rhombohedral ordered Cd0.875Zn0.125Se0.125Te0.875 in R3m, no. 160 by LDA (remark: doubtful: the gap is so narrow that the bands may be inverted) => reciprocal of the direction-averaged inverse hole effective mass 0.114 m_e
monoclinic C8H8I4 in P21/c, no. 14, +2% uniaxial strain along [010] by r2SCAN => reciprocal of the direction-averaged inverse hole effective mass 1.322 m_e
tetragonal bismuth oxyselenide in I4/mmm, no. 139, -0.75% uniaxial strain along [100] by LDA (remark: doubtful: the gap is so narrow that the bands may be inverted) => reciprocal of the direction-averaged inverse hole effective mass 0.428 m_e [observed: unstrained Bi2O2Se (I4/mmm): hole mass = 0.3 m_e (single crystal, transverse, ARPES)]
hexagonal PdCaO3 in P63/mmc, no. 194, at 12 GPa by r²SCAN-L => reciprocal of the direction-averaged inverse hole effective mass 2.043 m_e
trigonal TeAsBr in P3m1, no. 156, on the lattice of TeAsI by LDA => reciprocal of the direction-averaged inverse hole effective mass 0.982 m_e
tetragonal ordered Ba0.5Sr0.5Cl2 in P4/mmm, no. 123 by PBEsol (remark: doubtful) => reciprocal of the direction-averaged inverse hole effective mass 1.078 m_e
triclinic C22H12S4 in P-1, no. 2 by HSE06+D3 (remark: doubtful) => reciprocal of the direction-averaged inverse hole effective mass 3.846 m_e
rhombohedral Ti2GaCuS6 in R3, no. 146 by vdW-DF-cx (remark: doubtful: the gap is so narrow that the bands may be inverted) => reciprocal of the direction-averaged inverse hole effective mass 0.644 m_e